DFT results

A 2D form of Hg₂SiO₄ (space group No. 70) (number of layers: 2) was studied in DFT-LDA, where its valence band maximum below the vacuum level equals 7.01 eV.
Within optB88-vdW, an In substitutional on Si (InSi) in orthorhombic platinum silicide (dopant: In, 25%) is found to have a density of states N(E) averaged over approximately E_F ± 0.4 eV of 0.228 states/eV per atom.
Within DFT (PBEsol), LaAuAl₃ (space group No. 107) is found to have a lattice parameter along the a axis of 4.350 angstrom and a unit-cell parameter c of 10.80 angstrom. In the lab, it shows a = 4.366 Å (295 K).
Within HSE06@PBE, a ferroelectric orthorhombic hafnium oxide(100) slab (5.3 Å slab) is found to have a conduction band minimum below the vacuum level of 2.60 eV. Measurements on HfO2 (phase not stated) find an electron affinity of 2.5 eV.